First-principles data

crystal & symmetry & system & experiment & method & remark & result \\
\hline
CuSc$_2$TaN$_4$ & C2/m & - & - & r²SCAN & - & magnetic moment 0.00 μB per atom \\
germanium selenide & Pm & - & GeSe (Pnma): band gap = 1.2 eV (optical) & HSE & - & theoretical band gap 0.54 eV \\
thio-LISICON Li$_4$GeS$_4$ & - & - & - & r2SCANh & - & magnetic moment 0.00 μB per atom \\
Pt2SnVSe6 & Pm & - & - & r2SCAN+rVV10 & the magnetic order is undecided & largest atomic moment 1.75 μB; magnetisation 0.00 T; size of the spin polarisation at Fermi level 0.00 %; lead of parallel spins over the best other order -1 meV per magnetic atom \\
CaMn$_8$O$_{16}$ & Pc & - & - & r2SCAN+U & - & gain of the lowest order found, collinear or not, over the try's own 5.7 meV per magnetic atom; gain of a non-collinear order with the crystal held 0.0 meV per magnetic atom; gain of a non-collinear order over the lowest collinear one 0.0 meV per magnetic atom; gain of a non-coplanar order over the lowest flat or collinear one 0.0 meV per magnetic atom; lead of the lowest order, collinear or not, over parallel spins 7 meV per magnetic atom; magnetisation with spins free to turn 0.00 T \\
dihafnium nitride & Pnnm & - & - & r²SCAN & - & magnetic moment 0.00 μB per atom \\
MgAl$_2$SnO$_6$ & P1 & - & - & r²SCAN & - & formation energy -2.78 eV per atom \\
SnIr$_2$O$_6$ & Pbcn & - & - & r2SCAN+rVV10 & - & formation energy -1.19 eV per atom \\
Y5RuRh4H30 & C2/m & - & - & r²SCAN & the magnetic order is undecided & magnetic moment 0.02 μB per atom \\
Be2C & P63mc & - & - & r2SCANh & - & theoretical band gap 2.19 eV \\
ZrW$_2$O$_7$ & Pc & - & - & r2SCAN+rVV10 & - & density 8.01 g/cm³; energy above competing phases 44 meV/atom; cohesive energy 6.96 eV/atom; states at Fermi level 0.11 per eV per atom \\
Nb$_8$Ge & Fmmm & - & - & r²SCAN & - & shear modulus 45 GPa; Young's modulus 125 GPa \\
Zn$_3$TeSe$_2$O$_4$ & P2$_1$ & - & - & r2SCAN+rVV10 & - & density 5.34 g/cm³; energy above competing phases 58 meV/atom; cohesive energy 3.56 eV/atom \\
ScGaO & Pc & - & - & r²SCAN & - & volume 14.3 Å³ per atom \\
Ni$_2$MnTe$_2$ & P$\bar{3}$m1 & double counting: fixed, bands: r2scan, kelvin: 600 & - & r2SCAN+DMFT at 600 K with a fixed double counting & - & magnetic ions' share of the states at the poorer edge of the gap by DMFT, taken as 0 if there is no gap or a wide band sets it 0.00 %; mean lasting moment of the Mn atoms by DMFT 4.09 μB \\
TaNbGe$_2$As$_6$ & P$\bar{1}$ & - & - & r2SCAN+rVV10 & - & volume 19.3 Å³ per atom \\
Bi$_2$O$_3$(SeO$_4$) & P2$_1$ & - & - & r²SCAN & - & volume 14.6 Å³ per atom \\
Ni$_3$SiO$_5$ & R$\bar{3}$m & - & - & r2SCAN+U & - & largest atomic moment 1.80 μB; magnetisation 0.00 T; lead of parallel spins over the best other order -37 meV per magnetic atom \\
Ga$_3$VO$_6$ & Cm & - & - & r2SCAN+U & - & density 5.53 g/cm³; energy above competing phases 5 meV/atom \\
LiMnTe$_2$ & Fd$\bar{3}$m & - & - & r²SCAN & - & shear modulus 18 GPa; Young's modulus 47 GPa \\
Ru$_3$Rh & I4/mmm & - & - & r²SCAN & - & formation energy 0.09 eV per atom \\
Ba$_2$Ag$_4$O$_3$ & Immm & - & - & r²SCAN & - & formation energy -1.33 eV per atom \\
Ta$_3$Si & I$\bar{4}$ & - & Ta3Si (P42/n): formation enthalpy = -36.9 kcal/mol (298 K) & r²SCAN & - & formation energy -0.46 eV per atom \\
PdGeAs$_2$ & Pna2$_1$ & - & - & r2SCAN+rVV10 & - & density 7.24 g/cm³; energy above competing phases 19 meV/atom; cohesive energy 3.91 eV/atom; states at Fermi level 0.06 per eV per atom \\